Computed values

Crystal	Symmetry	Case	Functional	Remark	Result	experiment
TiP	P63/mmc	(11-20) slab, 3.5 Å film	LDA	-	average DOS within approximately ±0.2 eV of the Fermi level 0.584 states/eV per atom	-
wurtzite GaP	-	(10-10) slab, 13.4 Å film	r²SCAN	-	electron affinity 3.84 eV	GaP (cubic, F-43m): electron affinity = 3.8 eV
Sn2Ge2Se3Te	Pm	-	rev-vdW-DF2	-	electron band mass 0.33 m_0	-
K8SbP5	Amm2	-	r2SCAN+D3(BJ)	doubtful: it includes the strain energy of another functional's geometry	ΔE_mix vs. Cmcm K4Sb3 and Cmcm K4P3 24.48 meV per atom	-
delafossite AuAlO2	R-3m	-	PBEsol	without LO-TO splitting	highest Γ-point phonon frequency 705 cm^-1	-
HfSnSe4	-	two-dimensional structure	PBE	-	work function Φ 6.10 eV	-
GeSi3O8	P-4	B substituting for Si (site 1 of 2), 1 in 6	PBEsol+D3	-	cell spin magnetic moment 1 μB; maximum site-projected spin moment 0.270 μB	-
CoNi2Al3	P-3m1	Zn substituting for Al (next to 2 Co and 6 Ni), 1 in 18	PBEsol	-	a-axis lattice constant 4.029 Å; c lattice constant 4.942 Å; average bond length at the dopant site (8 nearest neighbors) 2.493 Å; volume change per atom -0.084 %	-
Ag4WO4	I4/mmm	(001) surface, 9.7 Å film	revTPSS	-	electron affinity 3.76 eV	-
VPBr	P3m1	-	optB88-vdW	-	magnetic moment 0.33 Bohr magnetons per atom	-
cubic Ag2O	Pn-3m	-	PET-OMat-S (machine-learned potential)	-	volume 18.6 Å^3/atom	volume = 17.98 Å³/atom (diffraction)
In2SeS	Cm	two-dimensional structure, 2 layers	PBE+D3(BJ)	-	mean nearest-neighbor separation 2.578 Å; vertical distance between the top and bottom atoms 13.69 Å; average interlayer spacing 8.218 Å	-
LaRu2P2	I4/mmm	Co substituting for Ru, 1 in 10	PBEsol	-	substitution energy 0.26 eV	-
In4TeSSe2	Cm	two-dimensional structure, 2 layers	r2SCAN+rVV10	-	electron band mass 0.19 m_0	-
InAs	-	Ge substituting for As, 1 in 16	PBE	-	a-axis lattice constant 6.192 Å; average bond length at the dopant site (4 nearest neighbors) 2.648 Å; volume change per atom 0.103 %	-
In2GeSiO7	Cm	neutral In vacancy, 33-atom cell	PBEsol	-	calculated widest gap in the density of states around E_F 2.123 eV; calculated HOMO-LUMO energy gap ΔE_HL 0.000 eV	-
Na2TeO3	Pma2	-	r²SCAN	-	calculated E_gap 2.94 eV	-
CsTlSnF6	P3m1	-	PBE	-	Θ_D (elastic) 128.0 K	-
CuPt-type Ga2AsSb	-	(11-20) slab, 8.3 Å film	PBE	-	calculated direct band gap 1.079 eV	bulk GaAs0.5Sb0.5 (alloy, F-43m): band gap = 0.81 eV
B6P	R-3m	neutral P vacancy defect, 28-atom cell, P-rich	r2SCAN+D3(BJ)	doubtful: it includes the strain energy of another functional's geometry	formation energy E_f 6.85 eV	-
Nb2Br5Cl3	Cm	-	PBE+D3(BJ)	-	crystal density 4.205 g cm⁻³; mean nearest-neighbor separation 2.484 Å; a-axis lattice constant 12.15 Å; b-axis length 6.955 Å; c lattice constant 8.618 Å; β (conventional cell) 131.4 degrees	-
Ru4GeSi3	R3	neutral Ge vacancy defect, 32-atom cell	r2SCAN+rVV10	-	calculated HOMO-LUMO energy gap ΔE_HL 0.000 eV	-
Sn2SSe3	Pc	sheet, 2 layers	rev-vdW-DF2	-	calculated E_gap 0.71 eV	-
In3P2Sb	I-4m2	(100) surface, 4.4 Å film	r2SCAN+D3(BJ)	-	calculated E_gap 1.29 eV	-
CdZnCl4	C2/m	two-dimensional structure, 2 layers	PBE+D3(BJ)	-	ionization potential 7.82 eV	-
GaSe	-	Pb substituting for Ga in a sheet, under +2% of biaxial strain in its plane, 1 in 18	r²SCAN	-	ionization potential 4.67 eV	-
Co3B	Pnma	(001) surface, 4.3 Å film	PET-OMat-S (machine-learned potential)	-	specific surface energy 2.61 J m-2	-
Co2Ni4P3	Amm2	-	PBE	-	average nearest-neighbor distance around Co (CN = 4) 2.381 Å	-
Ga3As2Sb	P3m1	(11-20) slab, 8.2 Å film	PBEsol	-	electron affinity 4.03 eV	-
TaNbCr4	F-43m	Hf substituting for Ta, 1 in 4	PBEsol	-	a-axis lattice constant 6.879 Å; average bond length at the dopant site (16 nearest neighbors) 2.896 Å; volume change per atom 0.793 %	-
KRb3Ni2O4	Amm2	-	r²SCAN	doubtful: it includes the strain energy of another functional's geometry	formation energy from the elements -1.30 eV per atom	-
zircon ThGeO4	-	(100) slab, 10.9 Å film	MACE-MPA-0 (machine-learned potential)	-	specific surface energy 0.77 J m-2	-